Simulation summary

compound  space group  system  theory  remark  calculated direct band gap [eV]  observed
alpha-cristobalite SiO2  P41212  (001) surface, 8.8 Å film  HSE06  -  5.419  bulk SiO2 (P42/mnm): optical gap 8.75 eV (single crystal, 290 K, optical absorption threshold)
tetragonal ordered Mg0.5Zn0.5O  #123  (110) surface, 8.5 Å thick  HSE06@PBE  -  4.272  Mg0.5Zn0.5O (alloy, P63mc): band gap 4.5 eV (film)
monoclinic ordered In0.75Ga0.25Se0.75S0.25  #6  -  r2SCAN+rVV10  -  0.937  -
4H-tin disulfide  #186  two-dimensional crystal, layer count 2  HSE06@PBE  -  2.483  bulk SnS2 (P-3m1): smallest direct gap 2.88 eV (optical measurement)
B1 aluminum nitride  -  (110) surface, 5.7 Å thick  HSEsol  -  1.940  AlN (F-43m): smallest direct gap 5.93 eV (film, spectroscopic ellipsometry)
monoclinic ordered WS0.5Se1.5  #12  two-dimensional crystal, layer count 2  HSE06@PBE  -  1.845  -
Ga2AlPAs2  P3m1  -  PBE0@PBE  -  2.225  -
orthorhombic BiF3 (bismuth trifluoride)  #62  -  HSE06  -  5.956  -
NaBiCl4  C2/m  -  PBEsol  -  2.697  -
SiCO4  C2221  (110) surface, 4.4 Å film  HSE06@PBE  -  8.567  -
CaCl2 (calcium chloride)  -  thin (111)-oriented layer, thickness ~8 Å, I replacing the outermost Cl atoms  HSE06@PBE  -  5.785  -
tetragonal CdTeMoO6  #113  -  PBE+D3(BJ)  -  3.224  band gap 3.59 eV (tetragonal)
Li4SrN2  I41/amd  (110) surface, 5.4 Å film  vdW-DF-cx  doubtful: the gap is so narrow that the bands may be crossed or inverted  0.133  -
CaPbTe2  R-3m  (11-20) surface, 4.5 Å film  PBE0@PBE  -  3.718  -
ScInN2  -  (11-20) film, about 8 Å thick ({110} on the underlying cubic axes)  HSE06  -  0.912  -
orthorhombic ordered InAs0.5Sb0.5  #31  (100) surface, 9.1 Å thick  PBE+D3(BJ)  -  0.769  InAs0.5Sb0.5 (alloy, zinc blende, F-43m): band gap 0.11 eV (film, 5 K, magneto-infrared transmission)
rhombohedral SnSb2Te4  #166  -  HSE06  -  0.282  -
monoclinic Pb3CdTe4  #12  (100) surface, 7.3 Å thick  PBEsol  -  0.637  -
monoclinic Bi3SbTe6  #8  two-dimensional crystal, layer count 2  LDA  -  0.535  -
Janus SnSSe  P3m1  -  PBE0@PBE  -  2.662  -
hexagonal AgCl (silver chloride)  #186  (10-10) surface, 3.6 Å thick  HSE06@PBE  -  3.293  bulk AgCl (Fm-3m): smallest direct gap 5.1 eV (roughly, at an unstated temperature, from the absorption edge)
beta-molybdenum disilicide  #180  -  r2SCAN+D3(BJ)  -  0.707  -
LiI  -  (110) film, about 11 Å thick, with Br for the outermost I  GLLB-SC  -  6.622  -
InAlNSb  P3m1  (11-20) surface, 3.9 Å film  r2SCAN  -  1.874  -